Simulation summary

Formula & Symmetry & Case & Method & Remark & Result & lab value \\
\hline
NbRu$_3$Al$_2$ & Cmmm & +3.6% axial strain along [001] at fixed cross-section & MACE-MPA-0 (machine-learned potential) & - & energy relative to the unstrained structure 22.64 meV/atom; uniaxial stress (tension positive) 13.24 GPa & - \\
AgP$_2$ & P2$_1$/c & - & PBE & - & shortest bond length from Ag to its first coordination sphere 2.503 Å; longest Ag bond length in the first coordination shell 2.834 Å & - \\
NbVSi$_2$ & Pmmm & - & PBE & - & a-axis length 3.419 Å; unit-cell edge length b 3.797 Å; lattice parameter c 4.474 Å; mass per unit volume 5.719 g/cc; avg. NN distance r$_{NN}$ 2.555 Å & - \\
La$_2$Zr$_2$O$_7$ & Fd$\bar{3}$m & -3% axial strain along [110] at fixed cross-section & PET-MAD-S 1.6 (machine-learned potential) & - & energy relative to the unstrained structure 11.93 meV/atom; uniaxial stress (tension positive) -9.155 GPa & - \\
ordered CdS$_{0.5}$Se$_{0.5}$ & R3m & - & PBE & doubtful & average high-frequency dielectric constant 7.622; mean long-wavelength refractive index 2.761 & CdS0.5Se0.5 (alloy, P63mc): refractive index 2.35 (film, transmission) \\
ZnCdO2 & P4/mmm & - & PBE & doubtful: it includes the strain energy of another functional's geometry & E$_f$ -1.03 eV/atom & - \\
VTiSi$_2$ & Cmmm & - & WC & - & DOS near E$_F$ (about ±0.2 eV) 0.652 states/eV per atom & - \\
In2TeSe & Cm & Cm order with 56% unlike pairs & PBE+D3(BJ) & - & E$_f$ -0.36 eV/atom & - \\
PdTeSe & P3m1 & ε$_{biax}$ = -2% in the (11$\bar{2}$0) plane & PBE+D3(BJ) & - & cell volume per atom 21.0 A^3/atom & - \\
HgMnSSe & Cm & ε$_{biax}$ = +1.5% in the (001) plane & PBEsol & - & cell volume per atom 24.7 A^3/atom & - \\
WMo$_2$S$_4$Se$_2$ & Cm & +0.75% uniaxial deformation along [010] & PBE+D3(BJ) & - & cell volume per atom 18.2 A^3/atom & - \\
ZrTi$_3$NbN$_5$ & I4mm & - & AM05 & - & DOS near E$_F$ (about ±0.2 eV) 0.407 states/eV per atom & - \\
PbZnSe2 & P3m1 & - & rev-vdW-DF2 & - & cell volume per atom 26.4 A^3/atom & - \\
ZrTiCoSi$_2$ & I$\bar{4}$m2 & - & PW91 & - & net magnetic moment μ 0.24 μB/atom & - \\
PtSSe & C2/m & +4.5% biaxial strain in the (010) plane & LDA & doubtful: the result may owe much to the strain of another method's geometry & DOS near E$_F$ (about ±0.2 eV) 0.157 states/eV per atom & - \\
Ag3V2SbO6 & C2/m & - & PBE+U & - & a-axis length 5.320 Å; unit-cell edge length b 9.206 Å; lattice parameter c 7.489 Å; angle between the a and c axes of the conventional cell 103.6 degrees & - \\
Ti$_2$Ag & I4/mmm & pressurized to 1.5 GPa & PBEsol & without LO-TO splitting & highest phonon wavenumber at q = 0 (without LO–TO splitting) 301 1/cm & - \\
La$_2$SbF$_2$Cl & P4mm & - & PET-MAD-S 1.6 (machine-learned potential) & - & E$_f$ -3.05 eV/atom & - \\
Sn$_3$N$_4$ & P31c & - & PBE & doubtful: it includes the strain energy of another functional's geometry & E$_f$ 0.33 eV/atom & - \\
ordered SbBrCl$_{0.5}$I$_{1.5}$ & - & 2D sheet & PBE+D3 & doubtful & E$_{vac}$ − E$_{VBM}$ 6.33 eV & - \\
ordered Hf$_{0.125}$Zr$_{0.5}$Ti$_{0.375}$Si & Pm & ε$_{biax}$ = +1.5% in the (001) plane & PBE & - & cell volume per atom 17.0 A^3/atom & - \\
Zn2AsBr & R3m, no. 160 & - & MACE-MPA-0 (machine-learned potential) & - & frequency of the lowest Γ-point optical mode (negative values denote imaginary frequencies) -40.92 1/cm & - \\
ordered MoS$_{1.25}$Se$_{0.25}$Te$_{0.5}$ & Cm & - & SCAN & - & CBM effective mass 0.64 m_e & - \\
PtSn$_4$ & Ccce & ε$_{biax}$ = -3.6% in the (001) plane & PBEsol & - & DOS near E$_F$ (about ±0.2 eV) 0.296 states/eV per atom & - \\